Within HSE06+D3, Cd4GeTe2Se4 [Cc] is found to have a cell volume per atom of 27.4 A^3/atom. Within r2SCAN meta-GGA, tetragonal LiO12Ta12 [#123] is found to have a cell volume per atom of 12.1 A^3/atom. Within r²SCAN+U, MnFe2O4 [P3m1] is found to have a cell volume per atom of 11.7 A^3/atom. When MnFe2O4 (Fd-3m) is measured, the volume is 10.96 Å³/atom (diffraction). trigonal MgP5PtSc3 [#156] was studied in r²SCAN+rVV10, where its cell volume per atom equals 18.0 A^3/atom.